Computed values

With hybrid DFT (HSE06), we obtain for a neutral Se vacancy (5-fold site) in CaY2Se4 (P2/m) (28-atom cell) a calculated largest Eg near the Fermi energy of 1.471 eV, a calculated highest occupied to lowest unoccupied eigenvalue gap of 0.509 eV, a net spin magnetisation per cell of 0.000 μ_B and a maximum local spin moment of 0.001 μ_B.
Calculations on La2FeAlO6 (C2/m) with r2SCANh (remark: doubtful) yield a calculated largest Eg near the Fermi energy of 2.940 eV.
Calculations on CdZn5S5Se (Cm) with ωB97X yield a calculated largest Eg near the Fermi energy of 7.111 eV and a calculated highest occupied to lowest unoccupied eigenvalue gap of 7.111 eV.
With HSEsol, we obtain for CdSnAs2 (P-4m2) a calculated largest Eg near the Fermi energy of 0.235 eV and a calculated highest occupied to lowest unoccupied eigenvalue gap of 0.235 eV. In experiments on CdSnAs2 (chalcopyrite, I-42d), the band gap is 0.26 eV (298 K).
With hybrid DFT (HSE06), we obtain for a P_S center (site 2 of 3) in ordered CdS0.6Te0.4 (Cm) (1 out of 9) (remark: doubtful) a calculated largest Eg near the Fermi energy of 1.119 eV and a maximum local spin moment of 0.076 μ_B. Measurements on CdS0.6Te0.4 (alloy) find an optical gap of 1.54 eV (film, direct allowed transition, Tauc plot).
With HSEsol, we obtain for a neutral Se vacancy (site 4 of 5) in Sn2BiSbSe5 (Cm) (36-atom cell) (remark: doubtful) a calculated largest Eg near the Fermi energy of 0.255 eV and a calculated highest occupied to lowest unoccupied eigenvalue gap of 0.255 eV.
Calculations on Cu3N (Pm-3m) with WC yield a calculated largest Eg near the Fermi energy of 0.232 eV and a calculated highest occupied to lowest unoccupied eigenvalue gap of 0.232 eV. Experiment gives it a band gap of 1.75 eV.
Calculations on a Cr_S center in GaS (R-3m) (7.14% Cr-doped) with hybrid DFT (HSE06) (remark: doubtful) yield a calculated largest Eg near the Fermi energy of 0.612 eV. When GaS (3-layer polytype, R-3m) is measured, the band gap is 2.55 eV (film, room-temperature photoluminescence).
Calculations on Ba4Mg2AsO5 (P1) (distant dopant pair) with HISS yield a calculated largest Eg near the Fermi energy of 2.415 eV and a calculated highest occupied to lowest unoccupied eigenvalue gap of 2.415 eV.
With DFT (LDA), we obtain for SnSb2Te4 (R-3m) a calculated largest Eg near the Fermi energy of 0.213 eV and a calculated highest occupied to lowest unoccupied eigenvalue gap of 0.213 eV.
With hybrid DFT (HSE06), we obtain for a Cl_Te center (site 1 of 3) in MgCd5Te6 (P-4m2) (1 out of 12) a calculated largest Eg near the Fermi energy of 1.393 eV and a calculated highest occupied to lowest unoccupied eigenvalue gap of 0.000 eV.
With hybrid DFT (HSE06), we obtain for NaMgIrH6 (F-43m) a calculated largest Eg near the Fermi energy of 4.667 eV and a calculated highest occupied to lowest unoccupied eigenvalue gap of 4.667 eV.